Simulation summary

Calculations on L12 Pd3Sn (Pm-3m) with TM yield an atomic volume of 15.8 Å^3/atom. Experiment gives it a volume of 15.61 Å³/atom (diffraction).